tetragonal CdInAlTe4 in I-4, tetragonal / r²SCAN+rVV10 / lattice thermal conductivity along a at 300 K by the Boltzmann equation in r2SCAN: 2.98 W/(m K) / lattice thermal conductivity along b at 300 K by the Boltzmann equation in r2SCAN: 2.98 W/(m K) / lattice thermal conductivity along c at 300 K by the Boltzmann equation in r2SCAN: 2.84 W/(m K) / free path beyond which half of the heat is carried at 300 K by the Boltzmann equation in r2SCAN: 68.5 nm / mean lattice thermal conductivity with one isotope of each element at 300 K by the Boltzmann equation in r2SCAN: 2.97 W/(m K) / share of the heat-carrying phonons' scattering that is by four-phonon collisions at 300 K by the Boltzmann equation in r2SCAN: 10.5 %
scheelite-type CaMoO4 in I41/a, no spin / r²SCAN0 / calculated least direct gap: 6.15 eV / density: 4.33 g/cm³; vs lab value: CaMoO4 (I41/a): density 4.255 g/cm³ (single crystal, 298 K); CaMoO4 (tetragonal scheelite, I41/a): band gap 3.79 eV (powder, UV-vis diffuse reflectance)
tetragonal Ba2Ag3InSn4(1 0 1) slab in P-4m2, tetragonal / r2SCAN meta-GGA / surface energy: 0.7 J/m2
orthorhombic CaTi2O5 in Pmmn, orthorhombic / r²SCAN+rVV10 / bulk modulus: 71 GPa
SrPd2As2 in I4/mmm, (103) surface / r2SCAN meta-GGA / work function: 3.8 eV
PdV2O6 in P-1 / r²SCAN+U / energy of formation: -1.9 eV/atom
monoclinic samarium sesquioxide / r2SCAN meta-GGA / volume: 15 Å³/atom; vs lab value: volume 14.97 Å³/atom (diffraction)
Cd5TeS4 in I-4m2 / HSE06+D3 / calculated band gap: 1.4 eV; vs lab value: CdS0.8Te0.2 (alloy, wurtzite, P63mc): optical gap 2.0 eV (film, direct allowed transition, optical transmission)
orthorhombic TlGdMo2O8 in Pbcn, orthorhombic / r²SCAN+U (remark: the magnetic order is undecided) / net moment: 0.0 μB/atom
rhombohedral CdGaPS in R3m, rhombohedral / r²SCAN+rVV10 / density: 4.57 g/cm³ / energy above competing phases: 36 meV/atom / cohesive energy: 3.36 eV/atom
Nb2RuB2 in P4/mnc / r2SCAN meta-GGA / energy of formation: -0.7 eV/atom
Na9ScMo6O24 in R-3 / AMSET (on r²SCAN's bands) / mobility of electrons in the photodiode: 0.2 cm²/(V s) / mobility of holes in the photodiode: 0.2 cm²/(V s)
orthorhombic Er3AlC3 in Pmma, orthorhombic / linear response in r²SCAN / electron-phonon coupling λ: 0.33
WMnB2 in Amm2 / r2SCAN meta-GGA / density: 11.30 g/cm³ / energy above competing phases: -11 meV/atom / cohesive energy: 6.33 eV/atom / states at Fermi level: 0.20 per eV per atom
Pr2(CN2)3 in C2/m / r2SCAN meta-GGA / electronic permittivity by r2SCAN: 4.25
orthorhombic Nd2Cu2Cd in Cmmm, orthorhombic, wavelength: 633, thickness: 10 / DFT (PBEsol) / yellowness b*: 9 / chroma C*: 9 / share of sunlight that a flat surface absorbs: 37 % / transmittance of daylight through a film 10 nm thick: 35 % / width of the hyperbolic range of photon energy: 0.00 eV / contrast of the reflectance between polarisations at 633 nm: 4 points